Simulation summary

CLi (Immm, No. 71)
functional: HSE06@PBE
calculated width of the largest electronic gap close to E$_F$: 4.634 eV
calculated energy gap between occupied and unoccupied states: 4.634 eV

HfO$_8$TiZr$_2$ (C222, No. 21), yttrium dopant on a zirconium site, 1 in 6
functional: PBEsol
calculated width of the largest electronic gap close to E$_F$: 2.868 eV
calculated energy gap between occupied and unoccupied states: 0.131 eV

In$_2$N$_5$Sc$_3$ (C2/m, No. 12), neutral indium antisite on the scandium site (site 2 of 2), 30-atom cell
functional: r2SCAN
calculated width of the largest electronic gap close to E$_F$: 1.945 eV
calculated energy gap between occupied and unoccupied states: 1.945 eV

CdZnSSe (R3m)
functional: HSEsol
calculated width of the largest electronic gap close to E$_F$: 2.254 eV
calculated energy gap between occupied and unoccupied states: 2.254 eV
experiment: Cd0.5Zn0.5S0.5Se0.5 (wurtzite, P63mc): band gap = 2.43 eV (film, 300 K, optical transmission)